Formula & Symmetry & System & Method & Remark & Result & measured \\
\hline
monoclinic LaO4V & - & Sc incorporated on the La sublattice, 1 in 4 & HSE06 hybrid DFT & - & calculated widest gap near the Fermi level 4.735 eV; calculated gap between filled and empty levels 4.735 eV & LaO4V (P21/c): optical gap 3.4 eV (roughly, from a Tauc plot that assumes an indirect gap, at room temperature, by diffuse reflectance, on a polycrystal) \\
Li4MoO5 & P-1, No. 2 & Br incorporated on the O sublattice (site 2 of 5), 1 in 20 & HSE06 hybrid DFT & - & substitution energy 3.06 eV & - \\
BiGePt2 & Pbcm, No. 57 & - & rev-vdW-DF2 & - & density of states within about 0.4 eV of the Fermi level 0.454 states/eV per atom & - \\
Ti2PtNi2 & - & (100) film, about 10 Å thick (on the ordered crystal's own axes), with Fe for the outermost Ni & r2SCAN meta-GGA & doubtful & net moment 0.26 μB/atom & - \\
3R-AgNiO2 & R-3m & - & r2SCAN meta-GGA & - & density of states within about 0.4 eV of the Fermi level 0.400 states/eV per atom; spin polarisation near the Fermi level 99.29 %; largest spin moment on one atom 0.991 μB & AgNiO2 (2H delafossite, charge-ordered tripled cell, P6322): ordered moment 1.552 μB (for Ni, 4 K, neutron powder diffraction) \\
Au3NiPd2Sn6 & C2/m, No. 12 & (110) surface, 12.1 Å film & DFT-LDA & doubtful: it includes the strain energy of another functional's geometry & surface energy 1.11 J/m2 & - \\
ordered CuFeCoSn0.5Ge1.5 & Pmm2, No. 25 & - & AM05 & doubtful: it includes the strain energy of another functional's geometry & energy of mixing from CuFeCoGe2 and CuFeCoSn2 in the Pmma structure 21.74 meV/atom & - \\
ordered Hf0.5Zr0.25Ti0.25Se2 & C2/m, No. 12 & two-dimensional crystal, 1 layer & HSE06+D3 & - & cleavage energy 0.26 J/m2 & - \\
MnTiW2 & P4/nmm, No. 129 & - & vdW-DF2 & - & energy of formation -0.14 eV/atom & - \\
ilmenite-type O3SnZn & - & Cd incorporated on the Sn sublattice, 12.5% Cd & DFT (PBEsol) & - & net spin moment of the cell 2 μB; largest spin moment on one atom 0.203 μB & - \\
AsB6N3P2 & P3m1, No. 156 & neutral N vacancy (site 2 of 3), 48-atom cell, from the pure elements & DFT (PBEsol) & doubtful: the cell, or its vacuum, may be too small for this result & defect formation energy 3.08 eV & - \\
chalcopyrite Sb2SiZn & - & (110) surface, 12.8 Å film & optB88-vdW & - & electron affinity 4.50 eV & - \\
GeSb2Te4 & R3m, No. 160 & Si incorporated on the Te sublattice (next to 6 Sb), 1 in 28 & HSE06 hybrid DFT & doubtful: it includes the strain energy of another functional's geometry & substitution energy 1.64 eV & - \\
Li7Mn5O12 & P2/m, No. 10 & Fe incorporated on the Mn sublattice (site 1 of 3), 1 in 10 & HSE06 hybrid DFT & - & net spin moment of the cell 27 μB; largest spin moment on one atom 3.655 μB & - \\
CoPdNi2 & I-4m2 & (100) surface, 3.6 Å film & rMS-RPBEl & - & calculated band gap 0.00 eV & - \\
Rh2Sr3Zn & R-3c, No. 167 & neutral interstitial Sr, 24-atom cell & HSE06 hybrid DFT & doubtful: the average over energy may be far from the value at the Fermi level itself, and can even change the other way & density of states within about 0.4 eV of the Fermi level 0.388 states/eV per atom & - \\
Ba2O6ReSr & R-3, No. 148 & neutral Ba vacancy, 30-atom cell & r2SCAN meta-GGA & - & mean outward shift of the defect site's first shell of neighbours 0.141 Å; largest shift of a host atom 0.208 Å & - \\
CuAl2Se3I & Cm & (010) surface, 9.7 Å film & r2SCAN+D3(BJ)-ATM & - & electron affinity 4.13 eV & - \\
Cs2VF4 & I4/mmm & (100) surface, 6.3 Å film & r2SCAN meta-GGA & not the ground state & ionization energy 1.31 eV & - \\
AgSe2Y & P-3m1, No. 164 & - & r2SCAN meta-GGA & - & volume 24.1 Å³/atom & - \\
A15 PdV3 & - & Re incorporated on the vanadium sublattice, 1 in 24 & r2SCAN meta-GGA & - & lattice constant a 4.785 Å; mean distance from the doped site to its 14 nearest neighbours 2.783 Å; change in volume per atom 0.265 % & - \\
BiCsSr & P4/nmm, No. 129 & - & HSE06 hybrid DFT & - & calculated widest gap near the Fermi level 1.379 eV; calculated gap between filled and empty levels 1.379 eV & - \\
BeCu2I4 & I-42m, No. 121 & (101) surface, 10.5 Å film & SG4 & - & electron affinity 2.68 eV & - \\
WAlN2 & P3m1 & (11-20) surface, 4.5 Å film & r2SCAN meta-GGA & - & surface energy 1.87 J/m2 & - \\
AlBa4 & I4/m, No. 87 & - & PET-OMAD-S (machine-learned potential) & - & volume 47.8 Å³/atom & - \\
Mo2Ta5 & I4/mmm, No. 139 & (100) surface, 4.8 Å film & r2SCAN+SOC & doubtful & density of states within about 0.2 eV of the Fermi level 0.919 states/eV per atom & - \\
B1 PuSb & - & - & MACE-MPA-0 (machine-learned potential) & - & volume 31.0 Å³/atom & volume 30.15 Å³/atom (diffraction) \\
GaMoNbTi & P4mm, No. 99 & Ge incorporated on the Ga sublattice, 1 in 8 & SevenNet-l3i5 (machine-learned potential) & - & substitution energy -0.37 eV & - \\
FeCo2Pt5Ni2 & P4/mmm & - & DFT (PBEsol) & - & elastic constant C13 189.1 GPa; elastic constant C33 338.2 GPa; elastic constant C44 139.2 GPa; largest spin moment on one atom 2.891 μB; Poisson's ratio (Hill average) 0.299; longitudinal speed of sound in a polycrystal 4.989 km/s & - \\
AgAu2Cd2MgY3 & Amm2, No. 38 & - & DFT-LDA & doubtful: it includes the strain energy of another functional's geometry & energy of formation -0.62 eV/atom & - \\
Mn2VCo6Ge3 & Immm & - & DFT (PBEsol) & - & energy of mixing from MnCo2Ge and VCo2Ge in the Fm-3m structure -4.082 meV/atom; Poisson's ratio (Hill average) 0.311; longitudinal speed of sound in a polycrystal 6.276 km/s; transverse speed of sound in a polycrystal 3.288 km/s; elastic Debye temperature 486.4 K & - \\
CaSc4Zn5 & P4/mmm, No. 123 & (110) surface, 9.5 Å film & r2SCAN meta-GGA & - & mean distance to the nearest neighbour 2.841 Å; distance between the film's outermost nuclei 8.128 Å; shortest distance between two atoms 2.718 Å & - \\